{"formula": "diopside (MgCaSi2O6)", "sg": "C2/c, #15", "case": "(001) biaxial strain, ε = -1%", "xc": "rigid-ion Morse (force field)", "strain energy [meV atom⁻¹]": 1.355, "mean biaxial stress (tension positive) [GPa]": -2.006}
{"formula": "tetragonal SnSi5Ge6", "sg": "P-4m2, #115", "xc": "DFT (PBE)", "calculated lowest direct bandgap [eV]": 0.341}
{"formula": "hexagonal SnNaP", "sg": "P63mc, #186", "case": "(10-10) biaxial strain, ε = +3%", "xc": "AM05", "remark": "doubtful", "hole effective mass (harmonic mean over directions) [m0]": 0.476}
{"formula": "hexagonal Sc7Mg", "sg": "P-6m2, #187", "case": "+2.4% equibiaxial strain in (0001), other strain components zero", "xc": "PET-OMat-S (machine-learned potential)", "strain energy [meV atom⁻¹]": 9.888, "mean biaxial stress (tension positive) [GPa]": 2.570}
{"formula": "rutile GeO2", "xc": "LAK", "electron effective mass [m0]": 0.25}
{"formula": "rhombohedral BiNi2Y2Sb", "sg": "R3m, #160", "case": "(0001) biaxial strain, ε = +3%", "xc": "PET-OMat-S (machine-learned potential)", "V/N [Å³ per atom]": 22.9}
{"formula": "orthorhombic Nb2ZrHfO8", "sg": "Amm2, #38", "xc": "MACE-MPA-0 (machine-learned potential)", "E_f [eV/atom]": -3.01}
{"formula": "InB7N7P", "sg": "Imm2", "xc": "DFT-LDA", "density of electronic states g(E) within roughly 0.4 eV on either side of the Fermi level [states/eV per atom]": 0.073}
{"formula": "tetragonal Co3NiRu", "sg": "I4mm, #107", "case": "lattice fixed to that of RuNiAl3", "xc": "DFT (PBE)", "density of electronic states g(E) within roughly 0.2 eV on either side of the Fermi level [states/eV per atom]": 1.247, "spin polarization near the Fermi level [%]": -51.95, "maximum atom-resolved spin moment [μB]": 1.992, "ħω_p (directional average) [eV]": 4.194, "unscreened plasma energy in the basal plane [eV]": 4.150, "Drude plasma frequency for light polarized along c [eV]": 4.280}
{"formula": "FeCoNi", "sg": "Imm2", "case": "+1.5% uniaxial strain along [010]", "xc": "DFT-LDA", "mean magnitude of the group velocity on the Fermi surface [10⁵ m/s]": 2.136, "maximum atom-resolved spin moment [μB]": 2.113, "strain energy [meV atom⁻¹]": 0.444, "applied uniaxial stress (σ > 0 for tension) [GPa]": 2.128}
{"formula": "orthorhombic In2V2Be", "sg": "Cmce, #64", "xc": "DFT (PBE)", "unit cell dimension a [Å]": 5.433, "cell parameter along the b axis [Å]": 18.20, "unit cell dimension c [Å]": 6.806}
{"formula": "monoclinic Al2B3N4P", "sg": "Cm, #8", "xc": "rev-vdW-DF2", "V/N [Å³ per atom]": 11.1}
{"formula": "trigonal RuTaN2", "sg": "P3m1, #156", "xc": "DFT-LDA", "E_f [eV/atom]": -0.75}
{"formula": "wurtzite ZnSe", "sg": "P63mc", "xc": "DFT-LDA", "calculated E_gap [eV]": 1.33, "expt.": "band gap 2.8 eV (wurtzite, 300 K, direct)"}
{"formula": "Ga3Al3N4As2", "sg": "Pmm2", "xc": "PET-OMat-S (machine-learned potential)", "E_f [eV/atom]": -0.51}
{"formula": "orthorhombic Sn2Au2CuMn3", "sg": "Amm2, #38", "case": "uniaxial [100] strain of +2%", "xc": "DFT (PBEsol)", "total magnetic moment per atom [μ_B/atom]": 1.30}
{"formula": "monoclinic Ni2Zr2Ge3Si", "sg": "Pm, #6", "xc": "DFT-LDA", "density of electronic states g(E) within roughly 0.2 eV on either side of the Fermi level [states/eV per atom]": 0.312}
{"formula": "hexagonal MoWTe4", "sg": "P-6m2, #187", "xc": "DFT-LDA", "calculated lowest direct bandgap [eV]": 0.913}
{"formula": "rhombohedral Pb2TeS", "sg": "R-3m, #166", "case": "uniaxial [11-20] strain of -1%", "xc": "DFT (PBEsol)", "V/N [Å³ per atom]": 29.1}
{"formula": "trigonal W2SeTe3", "sg": "P3m1, #156", "xc": "rVV10", "elastic constant C33 [GPa]": 52.86, "elastic constant C44 [GPa]": 16.22, "polycrystalline Poisson's ratio ν (Hill average)": 0.218}
{"formula": "rhombohedral Al2Ga3N5", "sg": "R3m, #160", "case": "(0001) biaxial strain, ε = +0.75%", "xc": "HSE06 hybrid DFT", "calculated E_gap [eV]": 3.58, "expt.": "Al0.4Ga0.6N (alloy, wurtzite, P63mc): band gap 4.22 eV (film, 295 K, optical transmission)"}
{"formula": "Fe4GeSi3", "sg": "R3", "case": "+3% biaxial strain in the (0001) plane", "xc": "DFT (PBE)", "remark": "doubtful: the gap is so narrow that the bands may be crossed or inverted", "calculated lowest direct bandgap [eV]": 0.135}
{"formula": "trigonal TiW3S3Se5", "sg": "P3m1, #156", "xc": "DFT-LDA", "density of electronic states g(E) within roughly 0.4 eV on either side of the Fermi level [states/eV per atom]": 0.183}
{"formula": "GaAl3O6", "sg": "R3", "xc": "PET-MAD-S 1.6 (machine-learned potential)", "V/N [Å³ per atom]": 8.8}
{"formula": "rhombohedral MoSi7C8", "sg": "R3m, #160", "case": "P = 2 GPa", "xc": "GFN1-xTB (tight binding)", "density of electronic states g(E) within roughly 0.4 eV on either side of the Fermi level [states/eV per atom]": 0.197}
{"formula": "L12 Pt3Ti", "sg": "Pm-3m, #221", "xc": "TPSS", "E_f [eV/atom]": -0.86}
{"formula": "CuCoSeTe", "case": "sheet, on the lattice of FeCoSeTe", "xc": "revPBE", "total magnetic moment per atom [μ_B/atom]": 0.60}
{"formula": "tetragonal FeS", "sg": "P4/nmm, #129", "xc": "DFT-LDA", "E_f [eV/atom]": -0.70, "expt.": "FeS (troilite, P-62c): formation enthalpy -100 kJ/mol, or -0.5182 eV/atom (298.15 K)"}
{"formula": "monoclinic Si2GeO6", "sg": "C2, #5", "case": "(001) biaxial strain, ε = +2.4%", "xc": "PET-OMat-S (machine-learned potential)", "strain energy [meV atom⁻¹]": 3.926, "mean biaxial stress (tension positive) [GPa]": 1.853}
{"formula": "MoSn2Se6", "sg": "R-3", "xc": "DFT-LDA", "calculated E_gap [eV]": 0.00}
{"formula": "orthorhombic Al8Cu2PtRu", "sg": "C222, #21", "xc": "DFT (PBE)", "density of electronic states g(E) within roughly 0.4 eV on either side of the Fermi level [states/eV per atom]": 0.429}
{"formula": "monoclinic Ti2NbTa3C6", "sg": "C2, #5", "case": "P = 20 GPa", "xc": "DFT (PBE)", "density of electronic states g(E) within roughly 0.4 eV on either side of the Fermi level [states/eV per atom]": 0.294}